According to PBE, As1 Ca1 Nb1 O6 in P312, No. 149 (remark: without LO-TO splitting) has an ω_max(Γ) of 709 cm^-1. At the SevenNet-0 (machine-learned potential) level, TaVS5 in Amm2 (remark: without LO-TO splitting) shows an ω_max(Γ) of 482 cm^-1. According to PBE+D3(BJ), As1 Br1 Zn2 in P3m1, No. 156 (remark: without LO-TO splitting) has an ω_max(Γ) of 258 cm^-1. At the SevenNet-0 (machine-learned potential) level, hexagonal tungsten mononitride in P-6m2, No. 187 (-0.8% uniaxial strain along [1-100]) (remark: without LO-TO splitting) shows an ω_max(Γ) of 309 cm^-1. At the PET-OMat-S (machine-learned potential) level, In1 N4 Ti3 in Pm-3m, No. 221 (remark: without LO-TO splitting) shows an ω_max(Γ) of 621 cm^-1. At the MACE-MPA-0 (machine-learned potential) level, Be2TaVC2 in P-6m2 (remark: without LO-TO splitting) shows an ω_max(Γ) of 787 cm^-1. According to r2SCAN, titanium dioxide (TiO₂) in P4₂/nmc, No. 137 (on the lattice of HfO2) (remark: without LO-TO splitting) has an ω_max(Γ) of 589 cm^-1. When unstrained TiO2 (rutile, P42/mnm) is measured, the highest zone-centre phonon is 24.78 THz (B2g mode, Raman scattering). According to MACE-MPA-0 (machine-learned potential), Cu2 O4 Si1 Zn1 in P-3m1, No. 164 (remark: without LO-TO splitting) has an ω_max(Γ) of 665 cm^-1. At the PBE level, sulfur (S) in P3₁21, No. 152 (remark: without LO-TO splitting) shows an ω_max(Γ) of 486 cm^-1. Measurements on S (orthorhombic S8, Fddd) find a highest zone-centre phonon of 470 cm⁻¹ (powder, Raman). At the EAM (force field) level, CoMo3 in Immm (remark: not the ground state; without LO-TO splitting) shows an ω_max(Γ) of 269 cm^-1. At the rigid-ion Morse (force field) level, ordered Sn₀.₂₅Ge₀.₂₅Si₀.₅O₂ in P3m1, No. 156 (remark: without LO-TO splitting) shows an ω_max(Γ) of 1095 cm^-1. According to CHGNet 0.3.0 (machine-learned potential), Ir2 O8 Ru1 V1 in Cmm2, No. 35 (remark: without LO-TO splitting) has an ω_max(Γ) of 613 cm^-1. At the MACE-MPA-0 (machine-learned potential) level, Hf1 N6 Ti3 Zr2 in Cm, No. 8 (remark: without LO-TO splitting) shows an ω_max(Γ) of 543 cm^-1. At the Vashishta (force field) level, α-cristobalite silica in P4₁2₁2, No. 92 (-1% uniaxial strain along [001]) (remark: without LO-TO splitting) shows an ω_max(Γ) of 594 cm^-1. When unstrained SiO2 (P41212) is measured, the highest zone-centre phonon is 1196 cm⁻¹ (powder, infrared spectroscopy). According to PET-OMAD-S (machine-learned potential), RbK3Se2 in P6/mmm (remark: without LO-TO splitting) has an ω_max(Γ) of 171 cm^-1. According to SevenNet-l3i5 (machine-learned potential), Sn2Zn5S6Se in R3m (remark: without LO-TO splitting) has an ω_max(Γ) of 293 cm^-1.